L10 FePt (P4/mmm), -0.5% biaxial strain in the (001) plane by LDA => unit cell dimension a 2.647 Å, c lattice constant 3.709 Å, density 16.04 g/cc, average nearest-neighbor distance 2.635 Å, shortest Fe nearest-neighbour distance 2.635 Å, maximum first-shell bond length around iron 2.647 Å; vs experiment: unstrained FePt (P4/mmm): a = 2.722, c = 3.7 Å (diffraction); unstrained FePt (tetraferroplatinum, tetragonal, P4/mmm): density 15.16 g/cm³
ordered Zr₀.₅Ti₀.₅O₂ (Cmmm, orthorhombic), +3.6% biaxial strain in the (001) plane by LDA => unit cell dimension a 6.830 Å, b-axis lattice constant 6.893 Å, c lattice constant 3.023 Å, density 4.739 g/cc, average nearest-neighbor distance 2.003 Å, shortest Ti nearest-neighbour distance 1.977 Å; vs experiment: unstrained Zr0.5Ti0.5O2 (orthorhombic, Pbcn): density 5.15 g/cm³ (theoretical density from unit cell)
BaYAgCuO₅ (P4mm, tetragonal), -0.5% biaxial strain in the (001) plane by GGA-PBE => unit cell dimension a 3.955 Å, c lattice constant 8.012 Å, density 6.329 g/cc, average nearest-neighbor distance 2.156 Å, shortest Y nearest-neighbour distance 2.414 Å, maximum first-shell bond length around yttrium 2.423 Å
L10 FePd, at 7.5 GPa by GGA-PBEsol => unit cell dimension a 2.633 Å, c lattice constant 3.667 Å, density 10.60 g/cc, average nearest-neighbor distance 2.613 Å, shortest Pd nearest-neighbour distance 2.613 Å, maximum first-shell bond length around palladium 2.633 Å; vs experiment: FePd (L1_0, P4/mmm) at ambient pressure: a = 2.73, c = 3.73 Å (small primitive tetragonal cell)
FeZnPBr (Pm, monoclinic) by GGA-PBE => unit cell dimension a 6.915 Å, b-axis lattice constant 3.448 Å, c lattice constant 7.137 Å, density 5.142 g/cc, average nearest-neighbor distance 2.444 Å, lattice angle β of the conventional cell 118.2 °
Nd₃Fe₅GeO₁₄ (P3, trigonal) by PBE+U => unit cell dimension a 8.188 Å, c lattice constant 5.212 Å
colquiriite-type LiCaGaF₆ by GGA-PBE => unit cell dimension a 5.162 Å, c lattice constant 9.880 Å, density 3.361 g/cc, average nearest-neighbor distance 1.981 Å; vs experiment: a = 5.1 Å (LiCaAlF6 type)
AuAg₂Cu₂In₇ (P2, monoclinic) by r²SCAN => unit cell dimension a 5.366 Å, b-axis lattice constant 9.609 Å, c lattice constant 5.445 Å, density 9.048 g/cc, average nearest-neighbor distance 2.801 Å, lattice angle β of the conventional cell 118.6 °
beta-Zn2V2O7 (C2/m), -2.4% uniaxial strain along [100] by r²SCAN => unit cell dimension a 6.343 Å, b-axis lattice constant 8.571 Å, c lattice constant 4.997 Å, density 4.330 g/cc, average nearest-neighbor distance 1.773 Å, shortest V nearest-neighbour distance 1.703 Å
MnCoPdNi (Pmm2), +0.75% biaxial strain in the (100) plane by GGA-PBEsol => unit cell dimension a 2.622 Å, b-axis lattice constant 3.586 Å, c lattice constant 5.242 Å, density 9.399 g/cc, average nearest-neighbor distance 2.473 Å, shortest Ni nearest-neighbour distance 2.499 Å
ZrAg₅Sn₂ (Pmm2, orthorhombic), +1% biaxial strain in the (100) plane by r²SCAN => unit cell dimension a 4.664 Å, b-axis lattice constant 5.990 Å, c lattice constant 5.686 Å, density 9.072 g/cc, average nearest-neighbor distance 2.925 Å, shortest Sn nearest-neighbour distance 2.923 Å
Tb2Ni5Pb (Cmcm) by GGA-PBE => unit cell dimension a 4.100 Å, b-axis lattice constant 15.20 Å, c lattice constant 8.829 Å
Ta2TiVC4 (P2/m) by GGA-PBEsol => unit cell dimension a 5.290 Å, b-axis lattice constant 3.075 Å, c lattice constant 5.333 Å, density 10.34 g/cc, average nearest-neighbor distance 2.154 Å, lattice angle β of the conventional cell 109.6 °
PbSiGe₂ (P3m1, trigonal) by GGA-PBEsol => unit cell dimension a 4.155 Å, c lattice constant 13.87 Å, density 6.092 g/cc, average nearest-neighbor distance 2.501 Å, shortest Pb nearest-neighbour distance 2.613 Å, maximum first-shell bond length around lead 2.728 Å
Cu₃Zn₂ (R3̄m, rhombohedral), +3% biaxial strain in the (0001) plane by GGA-PBE => unit cell dimension a 2.721 Å, c lattice constant 31.42 Å, density 7.947 g/cc, average nearest-neighbor distance 2.575 Å, shortest Cu nearest-neighbour distance 2.552 Å, maximum first-shell bond length around copper 2.721 Å
rhombohedral Cr₂S₃ by GGA-PBE => unit cell dimension a 5.919 Å, c lattice constant 16.66 Å, density 3.946 g/cc, average nearest-neighbor distance 2.383 Å; vs experiment: a = 5.937, c = 16.698 Å (β (hR10)), density 3.77 g/cm³ (rhombohedral)